Simulation summary

| Crystal | Space group | Case | Method | Remark | Result | experiment |
|---|---|---|---|---|---|---|
| Ga2TeSe | R3m, #160 | at 2 GPa | MACE-MPA-0+D3(BJ) (machine-learned potential) | - | average volume per atom 26 Å3/atom | - |
| rocksalt niobium monocarbide | - | +1.6% isotropic strain within the (001) plane | SCAN | - | average volume per atom 11 Å3/atom | unstrained NbC (Fm-3m): volume = 11.16 Å³/atom (diffraction) |
| Ca2La intermetallic | Fd-3m, #227 | - | PET-OMAD-S (machine-learned potential) | - | polycrystalline P-wave velocity 6.064 km s⁻¹; v_t (polycrystal) 4.013 km s⁻¹; Debye temperature Θ_D from the average sound velocity 382.4 K | - |
| Au9InSn2 intermetallic | P2, #3 | +2.4% isotropic strain within the (001) plane | r²SCAN | - | a-axis length 5.858 angstrom; cell length b 5.312 angstrom; lattice constant c 7.396 angstrom; ρ_calc 15.43 g/cm³; average distance from each atom to its closest neighbor 2.890 angstrom; smallest first-neighbour distance of indium 2.908 angstrom | - |
| HfZr4O10 | R-3m | at 3 GPa | GGA-PBE | - | electron band mass 0.87 m₀ | - |
| lead bismuth tantalum oxide (Pb2BiTaO6) | P4/mmm, #123 | - | GGA-PBE | - | ρ_calc 9.542 g/cm³; average distance from each atom to its closest neighbor 2.243 angstrom; a-axis length 4.271 angstrom; lattice constant c 8.591 angstrom; average Pb-site bond length (12 nearest neighbors) 3.031 angstrom | - |
| dysprosium cerium iron silicide (DyCeFe2Si2) | P4mm, #99 | +1% isotropic strain within the (001) plane | GGA-PBEsol | - | perpendicular strain ε_⊥ along the (001) normal -0.700 % | - |
| WCu intermetallic | P4/nmm, #129 | -1.6% isotropic strain within the (100) plane | PET-MAD-S 1.6 (machine-learned potential) | - | energy relative to the unstrained structure 6.805 meV atom⁻¹; half-trace of the in-plane stress tensor (compression negative) -4.875 GPa | - |
| PtTi intermetallic | Pm-3m, #221 | same cell size and shape as NiTi | GGA-PBEsol | without LO-TO splitting | highest optical phonon frequency at Γ 245 1/cm | - |
| scandium lead niobium oxide (ScPb2NbO6) | Pmm2, #25 | +1.5% axial strain in the [010] direction | MACE-MPA-0+D3(BJ) (machine-learned potential) | - | average volume per atom 14 Å3/atom | - |
| SnSiO4 | F-43m, #216 | - | r²SCAN | - | VRH shear modulus G 23.61 GPa; Young's modulus (Voigt–Reuss–Hill average) 66.37 GPa; second-order elastic constant C11 132.9 GPa; second-order elastic constant C12 108.7 GPa; second-order elastic constant C44 36.87 GPa | - |
| GeS2O6 | P2_1/c, #14 | - | GGA-PBE | - | heat of formation -1.2 eV/atom | - |
| Li2TaNbS6 | R3 | - | DFT-LDA | doubtful: it includes the strain energy of another functional's geometry | heat of formation -1.1 eV/atom | - |
| GeHf2N4 | I-42d, #122 | - | GGA-PBE | - | second-order elastic constant C13 81.90 GPa; second-order elastic constant C33 257.7 GPa; second-order elastic constant C44 95.37 GPa; ν (Hill average) 0.297; polycrystalline P-wave velocity 5.200 km s⁻¹; v_t (polycrystal) 2.793 km s⁻¹ | - |
| NbWMo5 intermetallic | Fmm2, #42 | +1.6% axial strain in the [001] direction | GGA-PBEsol | - | average volume per atom 16 Å3/atom | - |
| Al4SeS3 | Pm, #6 | - | SevenNet-l3i5 (machine-learned potential) | doubtful: it relaxed to a cell whose proportions differ from the given one's by over 8% | bulk modulus 38 GPa | - |